First-principles data

TaB [Cmcm]
functional: HSEsol
cell volume per atom: 11.0 Å^3/atom
experiment: volume 11.21 Å³/atom (diffraction)

trigonal CdMgSTe [P3m1, no. 156]
functional: vdW-DF3-opt2
ΔEf: -0.80 eV/atom

alpha-aluminum, -2.4% uniaxial strain parallel to [111]
functional: DFT-HSE06
cell volume per atom: 16.1 Å^3/atom
experiment: unstrained Al (Fm-3m): volume 16.60 Å³/atom (diffraction)

cubic LiRbO [F-43m, no. 216]
functional: DFT-r2SCAN
remark: doubtful
orientationally averaged effective hole mass (harmonic average): 2.989 m_e

cubic FeV3 [Pm-3n, no. 223], biaxial ε∥ = -1.5%, (001) plane
functional: TM
DOS within ~0.2 eV of EF: 0.788 states/eV per atom
energy difference ΔE with respect to the unstrained lattice: 7.805 meV per atom
avg. in-plane stress (+ = tension): -7.234 GPa

tetragonal cadmium thiogallate [I-4, no. 82], in the CoGa2S4 lattice
functional: DFT-r2SCAN
remark: without LO-TO splitting
highest-frequency Γ mode without LO–TO splitting: 402 cm^-1
experiment: unstrained CdGa2S4 (I-4): highest zone-centre phonon 363 cm⁻¹ (single crystal, room-temperature Raman)

cubic MgNaSb [F-43m, no. 216]
functional: DFT-r2SCAN
cell volume per atom: 27.8 Å^3/atom
experiment: MgNaSb (P4/nmm): volume 27.57 Å³/atom (diffraction)

tetragonal NiCoSi2 [P4mm, no. 99]
functional: DFT-PBEsol
cell volume per atom: 11.1 Å^3/atom

monoclinic TaZrSi2 [P21/m, no. 11]
functional: DFT-PBEsol
cell volume per atom: 16.0 Å^3/atom

PtNi2Cu3 [P-6m2]
functional: DFT-HSE06
elastic constant C33: 282.6 GPa
elastic constant C44: 49.30 GPa
isotropic Poisson ratio (VRH): 0.330
polycrystalline longitudinal sound velocity: 4.835 km/s
isotropic aggregate VS: 2.435 km/s
Debye temperature ΘD from the average sound velocity: 352.9 K

Cd2Sn2AsP3 [C2]
functional: GW (G0W0 from HSE06)
theoretical minimum direct band gap: 1.030 eV

rhombohedral In2SrP2 [R-3m, no. 166]
functional: DFT-r2SCAN
ΔEf: -0.78 eV/atom

tetragonal W6MoTa [P4/mmm, no. 123]
functional: mBEEF
remark: doubtful: the k-mesh, or the interpolation on it, may be too coarse
DOS within ~0.2 eV of EF: 0.380 states/eV per atom

cubic CdCu4Sc [F-43m, no. 216]
functional: PET-OMAD-S (machine-learned potential)
remark: without LO-TO splitting
highest-frequency Γ mode without LO–TO splitting: 306 cm^-1

triclinic Zn2ScSbSO5 [P1, no. 1]
functional: DFT (LDA)
remark: doubtful: it includes the strain energy of another functional's geometry
ΔEf: -1.98 eV/atom

ScTi4Cu [P4/mmm]
functional: PET-MAD-S 1.6 (machine-learned potential)
remark: doubtful: it relaxed to a cell whose proportions differ from the given one's by over 8%
cell volume per atom: 17.5 Å^3/atom

Ag2Zn2TeO6 [C2/m]
functional: DFT-r2SCAN
orientationally averaged effective hole mass (harmonic average): 1.644 m_e
Voigt–Reuss–Hill shear modulus: 24.78 GPa
E_VRH: 67.12 GPa
isotropic Poisson ratio (VRH): 0.354
polycrystalline longitudinal sound velocity: 4.214 km/s

IrPdCuAl [F-43m], -1% uniaxial strain along [110]
functional: DFT-r2SCAN
wavenumber of the lowest-lying optical phonon at the Brillouin zone centre (negative if imaginary): 154.4 cm^-1

GdVO4 [P4/nbm]
functional: HISS
cell volume per atom: 12.0 Å^3/atom
experiment: GdVO4 (I41/amd): volume 13.86 Å³/atom (293 K, diffraction)

orthorhombic Ga3NP2 [Imm2, no. 44], biaxial ε∥ = -0.8%, (001) plane
functional: DFT-PBEsol
longest Ga bond length in the first coordination shell: 2.339 Å
(001) out-of-plane strain: 0.808 %

tetragonal chromium(II) oxide [P42/mmc, no. 131]
functional: rev-vdW-DF2
remark: not the ground state
theoretical band gap: 0.00 eV

hexagonal sodium phosphide [P63/mmc, no. 194]
functional: DFT-PBEsol
remark: without LO-TO splitting
highest-frequency Γ mode without LO–TO splitting: 237 cm^-1

tetragonal CuHfGeSi [P4/nmm, no. 129]
functional: optB88-vdW
DOS within ~0.2 eV of EF: 0.414 states/eV per atom

monoclinic RhCoTa [C2/m, no. 12], biaxial ε∥ = -1%, (001) plane
functional: DFT-HSE06
DOS within ~0.2 eV of EF: 0.404 states/eV per atom
energy difference ΔE with respect to the unstrained lattice: 4.240 meV per atom
avg. in-plane stress (+ = tension): -5.003 GPa